First-principles data

formula & symmetry & functional & result & measured \\
\hline
AgCs$_{3}$O$_{2}$ & C2/c, No. 15 & r²SCAN & cell volume per atom 29.7 A^3/atom & - \\
ReTlO$_{4}$ & C2/m, No. 12 & r²SCAN+rVV10 & formation energy -1.65 eV atom⁻¹ & - \\
BiTeI & P3m1, No. 156 & GGA-PBE & formation energy -0.38 eV atom⁻¹ & formation enthalpy -82.58 kJ/mol (298 K, EMF data of Aliev and Babanly 2008) \\
orthorhombic Cs₂ZnBrCl₃ & #19 & HSEsol & cell volume per atom 35.0 A^3/atom & - \\
Cr$_{4}$O$_{5}$ & I-4m2, No. 119 & r²SCAN & cell volume per atom 10.5 A^3/atom & - \\
Ta$_{3}$As$_{2}$O$_{10}$F & C2, No. 5 & HSE & computed bandgap 4.39 eV & - \\
Cu2Mg(PO4)2 & P1 & r²SCAN & formation energy -2.06 eV atom⁻¹ & - \\
Cs2BiIO6 & Fm-3m & r²SCAN+rVV10 & magnetic moment 0.00 μ_B/atom & - \\
spinel Cr$_{2}$CdSe$_{4}$ & Fd-3m, No. 227 & GGA-PBE & cell volume per atom 22.9 A^3/atom & volume 22.07 Å³/atom (diffraction) \\
Pb$_{5}$Hg$_{7}$Pd$_{2}$Rh$_{4}$ & Cm, No. 8 & r²SCAN+rVV10 & cell volume per atom 21.1 A^3/atom & - \\
Al$_{2}$SiCN$_{2}$ & Cmc2$_{1}$, No. 36 & HSE & computed direct band gap 4.94 eV & - \\
TlGe3SbTe5 & R3m & HSEsol & computed bandgap 0.56 eV & - \\
MgS & P4$_{2}$/mnm, No. 136 & r²SCAN & formation energy -1.63 eV atom⁻¹ & MgS (Fm-3m): formation enthalpy -345.8 kJ/mol (298 K) \\
Cs2AgFeBr6 & P-3m1 & r²SCAN+rVV10 & highest magnetic moment on any atom 3.93 Bohr magnetons; μ_0M_s 0.00 T; lowest energy among non-FM spin configurations, referenced to FM -13 meV per magnetic atom & - \\
LuAg$_{2}$RbF$_{6}$ & R3, No. 146 & PBE0 & computed bandgap 4.82 eV & - \\
Ni$_{2}$Sr$_{2}$O$_{3}$F$_{2}$ & Fmmm, No. 69 & r²SCAN & highest magnetic moment on any atom 1.34 Bohr magnetons; μ_0M_s 0.00 T; lowest energy among non-FM spin configurations, referenced to FM -240 meV per magnetic atom & - \\